Q: What does HSE12s give for TiVCrMn (P4mm) (remark: doubtful: a missing or small moment may come from starting with too little spin, or none)?
A: The density of states within about 0.2 eV of the Fermi level is 0.870 states/eV per atom.

Q: What does DFT (PBEsol) give for FeNiZn<sub>2</sub> (P4mm)?
A: The lattice constant a is 2.590 Å and the lattice constant c is 7.144 Å.

Task: estimate the r2SCAN meta-GGA result for the (100) surface of Zr3Nb2N5 (C2/m) (9.2 Å film).
Answer: mean distance to the nearest neighbour 2.113 Å, distance between the film's outermost nuclei 7.968 Å and shortest distance between two atoms 2.020 Å

Task: estimate the r2SCAN meta-GGA result for the neutral In vacancy (V<sub>In</sub>) (site 2 of 4) in AsGa<sub>3</sub>In<sub>4</sub>P<sub>6</sub> (Imm2) (28 atoms per supercell).
Answer: mean outward shift of the defect site's first shell of neighbours -0.139 Å and largest shift of a host atom 0.142 Å

Q: What does r2SCAN meta-GGA give for Ge substituting for P (4-fold site) in Ca2AgZn2P3 (P63/mmc) (1 in 18)?
A: The lattice constant a is 4.154 Å, the lattice constant c is 21.40 Å, the mean distance from the doped site to its 4 nearest neighbours is 2.508 Å and the change in volume per atom is 0.262 %.

Task: estimate the DFT-LDA result for As substituting for S (site 1 of 2) in Ag2Ga2S3Te (C2) (1 in 12) (remark: doubtful: it includes the strain energy of another functional's geometry).
Answer: substitution energy 1.7 eV

Q: What does HSE06 hybrid DFT give for P on the C site (P<sub>C</sub>) (site 2 of 4) in C<sub>8</sub>NbTa<sub>3</sub>Ti<sub>4</sub> (C2/m) (x_P = 12.5%)?
A: The density of states within about 0.4 eV of the Fermi level is 0.283 states/eV per atom.

Q: What does r2SCAN+D3(BJ) give for an ultrathin sheet of O<sub>3</sub>Sn<sub>2</sub>Zn (Pmmn) (1 monolayer)?
A: The electron affinity is 2.4 eV.

Q: What does WC give for BeGeN2 (Pna21)?
A: The calculated band gap is 3.7 eV.
Measurements on BeGeN2 (Pmc21) find a band gap of 4.9 eV (powder, diffuse reflectance).

Task: estimate the HISS result for the (110) face of BrCl<sub>4</sub>Na<sub>5</sub> (C2/m) (film 11.4 angstroms in thickness).
Answer: calculated smallest direct gap 6.158 eV

Q: What does r2SCAN+rVV10 give for MoO<sub>3</sub>-II (remark: doubtful)?
A: The hole mass (harmonic mean over directions) is 1.704 m_e.

Task: estimate the r2SCAN meta-GGA result for the (11-20) face of Hf<sub>4</sub>InMgN<sub>2</sub> (P-6m2) (film 6.4 angstroms in thickness).
Answer: density of states within about 0.2 eV of the Fermi level 0.543 states/eV per atom

Q: What does r2SCAN meta-GGA give for Hf<sub>2</sub>ScZr<sub>4</sub> (R-3m)?
A: The lattice constant a is 3.231 Å, the lattice constant c is 54.21 Å, the density is 7.793 g/cm³, the mean distance to the nearest neighbour is 3.148 Å and the shortest distance between two atoms is 3.134 Å.

Q: What does r2SCAN meta-GGA give for Al<sub>4</sub>PdSi (R-3m)?
A: The lattice constant a is 4.225 Å and the lattice constant c is 20.30 Å.

Task: estimate the HSE06 hybrid DFT result for the (001) face of GeIn<sub>4</sub>S<sub>3</sub> (Pmmn) (film 8.5 angstroms in thickness).
Answer: calculated band gap 0.0 eV

Q: What does HSE06 hybrid DFT give for a neutral Rh-on-Bi antisite (Rh<sub>Bi</sub>) in BiMgO<sub>6</sub>Rh<sub>2</sub> (R3) (40 atoms per supercell) (remark: doubtful: the average over energy may be far from the value at the Fermi level itself, and can even change the other way)?
A: The density of states within about 0.4 eV of the Fermi level is 0.185 states/eV per atom.

Q: What does HSE06 hybrid DFT give for the (11-20) surface of Cd3HgZnS5 (R3m) (8.1 Å film)?
A: The ionization energy is 6.5 eV.

Task: estimate the DFT (PBEsol) result for the (11-20) face of FePd<sub>3</sub> (R-3m) (film 6.8 angstroms in thickness).
Answer: density of states within about 0.2 eV of the Fermi level 1.047 states/eV per atom, spin polarisation near the Fermi level -23.01 % and largest spin moment on one atom 3.180 μB

Q: What does LAK give for a neutral interstitial N atom (N<sub>i</sub>) in InPd<sub>6</sub>Sb (P-6m2) (24 atoms per supercell, pure elements as reference) (remark: doubtful: it includes the strain energy of another functional's geometry)?
A: The defect formation energy is 3.2 eV.

Task: estimate the HSE06 hybrid DFT result for Hf2TiRh3 (P4/mmm).
Answer: density of states within about 0.2 eV of the Fermi level 0.651 states/eV per atom

Task: estimate the r2SCAN+D3(BJ)-ATM result for the (100) face of Sc<sub>2</sub>Se (Pnma) (film 7.2 angstroms in thickness).
Answer: density of states within about 0.2 eV of the Fermi level 0.962 states/eV per atom

Q: What does HSEsol give for the (100) face of GaInSSe (Pmn2<sub>1</sub>) (film 11.7 angstroms in thickness)?
A: The calculated smallest direct gap is 2.027 eV.

Task: estimate the DD-r2SCANH result for Mo on the Mg site (Mo<sub>Mg</sub>) in MgO<sub>3</sub>V (Cmcm) (x_Mo = 16.7%).
Answer: calculated gap between filled and empty levels 2.045 eV, net spin moment of the cell 8 μB and largest spin moment on one atom 2.042 μB

Q: What does TM give for Sn2SiGe2 (C2/m)?
A: The calculated band gap is 0.0 eV.